Computed values

Q: What does r²SCAN+rVV10 give for thallium arsenic selenide (No. 160)?
A: The V/N is 28.8 Å^3/atom.
Measurements on it find a volume of 28.50 Å³/atom (diffraction).

Q: What does DFT (r2SCAN) give for CaMnC (P4/nmm)?
A: The V/N is 16.4 Å^3/atom.

Task: estimate the r²SCAN+D4 result for SbF3 (Ama2).
Answer: V/N 15.9 Å^3/atom
In the lab, it shows a volume of 16.76 Å³/atom (diffraction).

Task: estimate the DFT-PBEsol result for Sc8C3OS4 (No. 166).
Answer: V/N 14.5 Å^3/atom

Task: estimate the DFT (r2SCAN) result for Ba2Sc2O5 (Ima2).
Answer: V/N 16.3 Å^3/atom

Task: estimate the r²SCAN+rVV10 result for La5P4Te (Immm).
Answer: V/N 28.8 Å^3/atom

Task: estimate the revTPSS result for FeCo3Al2 (No. 164).
Answer: V/N 11.2 Å^3/atom

Q: What does hybrid DFT (HSE06) give for Ba3V2O7 (No. 139)?
A: The V/N is 13.9 Å^3/atom.

Task: estimate the r²SCAN+D4 result for As (P63/mmc).
Answer: V/N 30.0 Å^3/atom
Measurements on As (R-3m) find a volume of 21.52 Å³/atom (299 K, diffraction).

Task: estimate the DFT (r2SCAN) result for Fe4Al3Si (No. 123).
Answer: V/N 11.9 Å^3/atom

Task: estimate the DFT (r2SCAN) result for Hf6ON2 (P-31m).
Answer: V/N 15.3 Å^3/atom

Q: What does DFT (r2SCAN) give for Pd4Ag3 (No. 166)?
A: The V/N is 15.8 Å^3/atom.